ZrSn2S6, P substituting for S (next to 1 Sn and 2 Zr) in a sheet, 5.56% P by LDA (remark: doubtful) -> work function 6.4 eV
InSb3Se2Te4 (space group Pm) by PBE+D3(BJ) -> formation energy -0.2 eV/atom
Mn2GaAlSn2 (space group P4mm), neutral tin-on-gallium antisite, 24-atom host supercell by r2SCAN -> mean outward shift of the defect site's first shell of neighbours 0.076 Å, largest shift of a host atom 0.152 Å
Ta2O5(010) (space group Cmmm), d_slab = 13.0 Å by PBE -> ionization energy 5.6 eV
Pt4Te5S3, freestanding sheet by SevenNet-l3i5 (machine-learned potential) (remark: doubtful: the cell and its end members may not have kept one structure) -> energy of mixing from PtTe2 and PtS2 as such sheets 23.80 meV/atom
AlOCl (space group Pmmn), freestanding sheet, 1-layer slab by PBE+D3(BJ) -> mean distance to the nearest neighbour 2.015 Å, height between the outermost atoms 5.026 Å, lattice constant a 3.150 Å, lattice constant b 3.635 Å
anatase-type ZrO2 (space group I41/amd), (001) surface, 8.1 Å film by HSE06@PBE -> calculated smallest direct gap 5.330 eV; vs lab value: bulk ZrO2 (monoclinic, P21/c): smallest direct gap = 5.3 eV (electron energy loss spectroscopy)
CsCl-type AgY(110), d_slab = 7.6 Å by PBEsol -> work function 3.3 eV
InAlO3(11-20) (space group R3c), d_slab = 10.4 Å by PBE+D3 -> electron affinity 4.8 eV
calcite (CaCO3) by PBEsol -> lattice constant a 5.007 Å, lattice constant c 16.86 Å, density 2.725 g/cm³, mean distance to the nearest neighbour 1.506 Å, mean distance from Ca to its 6 nearest neighbours 2.350 Å; vs lab value: a = 4.98, c = 17.02 Å (calcite), density = 2.71 g/cm³ (trigonal (marble))
RbMnSb (space group P4/nmm), neutral antimony vacancy, -1.5% biaxial strain in the (001) plane of the ordered structure, 24-atom supercell by PBEsol -> mean outward shift of the defect site's first shell of neighbours -0.249 Å, largest shift of a host atom 0.314 Å
InGaAl2P4(11-20) (space group R3m), d_slab = 7.9 Å by PBE -> ionization energy 5.7 eV
In2Al2Se3Te3, freestanding sheet by PBE -> lattice constant a 3.980 Å, lattice constant b 7.121 Å, height between the outermost atoms 7.085 Å
Ti3Ta3Al2C4 (space group P3m1), neutral C vacancy (site 2 of 4), 48-atom cell, from the pure elements by PBEsol -> formation energy 2.7 eV
RuIrSi2 (space group P4/mmm) by PBEsol -> volume 13 Å³/atom
AuReO4 (space group I41/a) by PBEsol -> volume 14 Å³/atom